Computed values

With PET-OMat-S (machine-learned potential), we obtain for NiCu (P4/nmm) a mean atomic volume of 11.2 Å^3/atom.
Calculations on intermetallic NbW (Cmmm, orthorhombic) with PBEsol yield a mean atomic volume of 16.4 Å^3/atom.
With PET-MAD-S 1.6 (machine-learned potential), we obtain for Nb4P4SeS3 (C2) a mean atomic volume of 16.6 Å^3/atom.
Calculations on delafossite LaCuO₂ (R3̄m, rhombohedral) with r2SCAN yield a mean atomic volume of 18.1 Å^3/atom. Experiment gives LaCuO2 (R-3m) a volume of 18.10 Å³/atom (diffraction).
Calculations on ordered InP₀.₂₅Sb₀.₇₅ (Pmm2, orthorhombic) with PBE yield a mean atomic volume of 34.0 Å^3/atom.
With MACE-MPA-0 (machine-learned potential), we obtain for wurtzite ZnTe (P6₃mc, hexagonal) a mean atomic volume of 29.9 Å^3/atom. Experimentally, it has a volume of 27.59 Å³/atom (diffraction).
With PBEsol, we obtain for BAl₃P₄ (Cc, monoclinic) a mean atomic volume of 18.0 Å^3/atom.
Calculations on La₃TiAl₂O₉ (lanthanum titanium aluminum oxide) (P3̄m1, trigonal) with SevenNet-0 (machine-learned potential) yield a mean atomic volume of 11.5 Å^3/atom.